Computed values

We ran PBEsol on tetragonal Nb2MoIr [P4/mmm] and found that its volume is 16.1 Å³ per atom.
We ran PBEsol on orthorhombic WCo5 [Cmmm] and found that its volume is 10.9 Å³ per atom.
We ran PET-OMAD-S (machine-learned potential) on Ti5Nb4Ir [P4/mmm] and found that its volume is 16.2 Å³ per atom.
When orthorhombic UAu2 [Cmmm] (+1% biaxial strain in the (001) plane) is calculated with PBEsol, the volume is 19.7 Å³ per atom. In the lab, unstrained UAu2 (P-3m1) shows a volume of 20.30 Å³/atom (diffraction).
We ran HSE06 on hexagonal Ti3AlC2 [P6_3/mmc] (-1% biaxial strain in the (11-20) plane) and found that its volume is 12.3 Å³ per atom.
We ran PET-MAD-S 1.6 (machine-learned potential) on trigonal NaCaLuF6 [P3] and found that its volume is 11.8 Å³ per atom.
We ran PBEsol on orthorhombic Ag2CaSiS4 [Pmn2_1] and found that its volume is 22.3 Å³ per atom.
We ran MACE-MPA-0 (machine-learned potential) on Cs2MoF6 [P-3m1] and found that its volume is 21.0 Å³ per atom.
We ran HSE06 on monoclinic Mg4CdBeS6 [P2/m] and found that its volume is 17.5 Å³ per atom.
We ran LDA on monoclinic MgSbTe2Br [C2/m] and found that its volume is 29.8 Å³ per atom.
We ran GFN1-xTB (tight binding) on Ga4Al3As7 [R3] and found that its volume is 23.0 Å³ per atom.
When rhombohedral InGa3Al3As7 [R3m] (-1.5% biaxial strain in the (0001) plane) is calculated with PET-OMat-S+D3(BJ) (machine-learned potential), the volume is 23.1 Å³ per atom.
When monoclinic NiSe2 [C2/m] (+1.2% biaxial strain in the (001) plane) is calculated with r2SCAN, the volume is 18.1 Å³ per atom. Experiment gives unstrained NiSe2 (Pa-3) a volume of 17.67 Å³/atom (diffraction).
We ran PBEsol on monoclinic MnFeCo3Ni3 [C2/m] and found that its volume is 10.6 Å³ per atom.
When orthorhombic VRuCoAg [Pmmm] is calculated with PBEsol (remark: doubtful), the volume is 13.1 Å³ per atom.
We ran SevenNet-0 (machine-learned potential) on cubic YGaCl6 [Fm-3m] and found that its volume is 32.2 Å³ per atom.
We ran PET-OMat-S (machine-learned potential) on tetragonal ordered Tl2Cd0.5Hg0.5SiS4 [P-42m] and found that its volume is 25.8 Å³ per atom.
We ran BEEF-vdW on tetragonal TiMnCo6 [P4/mmm] (remark: doubtful) and found that its volume is 11.6 Å³ per atom.
When VSn2Se6 [P-31m] is calculated with rVV10 (remark: not the ground state; doubtful), the volume is 25.3 Å³ per atom.
When Mg4SiGe3P2As6 [P1] (-1.5% uniaxial strain along [001]) is calculated with PET-OMat-S (machine-learned potential), the volume is 24.3 Å³ per atom.
We ran PET-MAD-S 1.6+D3(BJ) (machine-learned potential) on rhombohedral CuVF6 [R-3] and found that its volume is 11.6 Å³ per atom.
We ran PET-MAD-S 1.6 (machine-learned potential) on Li2TiF6 [P42/mnm] (+0.8% biaxial strain in the (100) plane) and found that its volume is 10.6 Å³ per atom. Experimentally, unstrained Li2TiF6 (P42/mnm) has a volume of 10.64 Å³/atom (diffraction).
When monoclinic Ca4GeTe2S3 [C2] (-2.4% uniaxial strain along [100]) is calculated with SevenNet-l3i5 (machine-learned potential), the volume is 26.8 Å³ per atom.
When monoclinic In3GaP3Bi [Cm] is calculated with PET-OMAD-S (machine-learned potential), the volume is 26.5 Å³ per atom.
We ran LDA on tetragonal MgMnSe2 [P4/mmm] (at 5 GPa) (remark: not the ground state) and found that its volume is 17.2 Å³ per atom.
We ran GAM on LuIn2 [P6/mmm] and found that its volume is 25.6 Å³ per atom.
When tetragonal TaNi7 [I4/mmm] is calculated with PET-OMat-S (machine-learned potential), the volume is 11.6 Å³ per atom.
We ran r²SCAN+rVV10 on orthorhombic NbNi3 [Pmmn] (-3% uniaxial strain along [100]) and found that its volume is 11.8 Å³ per atom. In the lab, unstrained NbNi3 (Pmmn) shows a volume of 12.44 Å³/atom (diffraction).
We ran r2SCAN on Hf5N4 [I4/m] (-1.2% biaxial strain in the (110) plane) and found that its volume is 12.5 Å³ per atom.
We ran r2SCAN on tetragonal LuGa2Al2 [I4/mmm] (+1% biaxial strain in the (001) plane) and found that its volume is 18.5 Å³ per atom.
We ran r2SCAN on tetragonal Cu2AuSn [P4/mmm] and found that its volume is 15.7 Å³ per atom.
We ran PBEsol on monoclinic Cd3N2 [C2/m] and found that its volume is 15.0 Å³ per atom.